| crystal | space group | case | experimental value | theory | remark | result |
|---|---|---|---|---|---|---|
| Sn4SeSTe2 | No. 123 | - | - | DFT (LDA) | - | ΔHf -0.35 eV per atom |
| rubidium niobium oxide (Rb3NbO8) | No. 121 | -1.5% equibiaxial strain in (100) | - | revTPSS | - | electron band mass 2.22 m_e |
| KLaSn2O6 | P4/mmm | +1% biaxial strain in the (001) plane | - | DFT-r2SCAN | - | strain energy Es 2.457 meV/atom; mean in-plane stress σ∥ (positive = tensile) 3.202 GPa |
| tungsten titanium oxide (WTiO4) | No. 65 | under an applied pressure of 6 GPa | - | DFT-PBEsol | - | density of states N(E) averaged over approximately EF ± 0.2 eV 0.565 states/eV per atom |
| luzonite-type InGa3As4 | - | - | In0.25Ga0.75As (alloy, F-43m): band gap = 1.18 eV (film, strained on GaAs, optical measurement) | WC | - | calculated energy gap 0.00 eV |
| BaIn2HfO6 | P4/mmm | - | - | DFT-PBE | - | electron band mass 0.46 m_e |
| rubidium potassium manganese arsenide (Rb6KMnAs4) | No. 31 | - | - | DFT-PBE | - | ΔHf -0.27 eV per atom |
| orthorhombic GeS | Pnma | - | density = 4.24 g/cm³ (single crystal, 298 K), a = 10.481, b = 3.646, c = 4.299 Å (diffraction, on the paper's own axes) | rev-vdW-DF2 | - | mass per unit volume 4.155 g/cm^3; avg. NN distance rNN 2.458 Å; cell parameter a 10.60 Å; b 3.687 Å; c-axis length 4.281 Å; mean S-site bond distance (CN = 3) 2.464 Å |
| Mg2SnSiO6 | No. 146 | - | - | r2SCAN0 | - | calculated min. direct gap 6.642 eV |
| TaWSe2Te2 | No. 156 | - | - | DFT-PBE | doubtful: it includes the strain energy of another functional's geometry | ΔHf -0.41 eV per atom |
| ZrSi3O8 | R3m | - | - | MACE-MPA-0 (machine-learned potential) | - | mean atomic volume 20.3 Å³ per atom |
| intermetallic Mn2RhGa | No. 123 | - | - | WC | - | density of states N(E) averaged over approximately EF ± 0.2 eV 0.727 states/eV per atom; mean carrier speed at the Fermi energy 2.963 10⁵ m/s; spin polarization around the Fermi energy -29.53 %; maximum site-projected spin moment 3.258 Bohr magnetons |
| lithium silver oxide (LiAg7O4) | No. 12 | - | - | MACE-MPA-0 (machine-learned potential) | - | mean atomic volume 18.0 Å³ per atom |
| tritantalum pentanitride | No. 44 | -1.5% equibiaxial strain in (001) | - | DFT-PBEsol | - | electron band mass 1.17 m_e |
| 1T-platinum disulphide | - | lattice parameters set to PtSe2 values | PtS2 (P-3m1): highest zone-centre phonon = 343 cm⁻¹ (film, Raman) | DFT (LDA) | without LO-TO splitting | top zone-centre optical mode 305 1/cm |
| Li2NaBi | Fm-3m | - | - | DFT-PBEsol | - | ΔHf -0.54 eV per atom |
| MnSiCl6 | No. 146 | - | - | DFT (LDA) | doubtful | electron band mass 1.88 m_e |
| columbium | No. 229 | - | bulk modulus = 170.7 GPa (bcc, 298 K) | optB86b-vdW | - | bulk modulus B 180 GPa |
| cubic perovskite KNiF3 | Pm-3m | - | ordered moment = 2.2 μB (cubic, for Ni, 4.2 K) | DFT-PBE | not the ground state | maximum site-projected spin moment 1.682 Bohr magnetons |
| silver vanadium niobium oxide (Ag2VNbO6) | No. 225 | - | - | B3LYP | - | calculated energy gap 1.82 eV |
| manganese bismuth sulfide (MnBi2S4) | No. 166 | - | - | rev-vdW-DF2 | - | mass per unit volume 6.098 g/cm^3; avg. NN distance rNN 2.675 Å; cell parameter a 3.918 Å; c-axis length 36.94 Å; mean S-site bond distance (CN = 3) 2.668 Å |
| indium gallium aluminum oxide (In2GaAlO6) | No. 146 | - | - | DFT-PBE | - | elastic tensor component C13 85.59 GPa; elastic tensor component C33 230.8 GPa; elastic tensor component C44 67.79 GPa; ν (Hill average) 0.290; polycrystalline longitudinal sound velocity 6.494 km s⁻¹; speed of sound (shear waves, polycrystal) 3.530 km s⁻¹ |
| In3AlP4 | Cm | -2.4% uniaxial strain along [001] | In3AlP4 (alloy, P63mc): band gap = 2.05 eV (nanostructure, 300 K, cathodoluminescence) | GW (G0W0@PBE) | - | calculated min. direct gap 1.692 eV |
| tetragonal rutile tin(IV) oxide | - | sheared by +3.6% between the [100] and [001] axes | SnO2 (P42/mnm): band gap = 3.5 eV (n-type electrode) | HSE06@PBE | - | calculated min. direct gap 2.709 eV |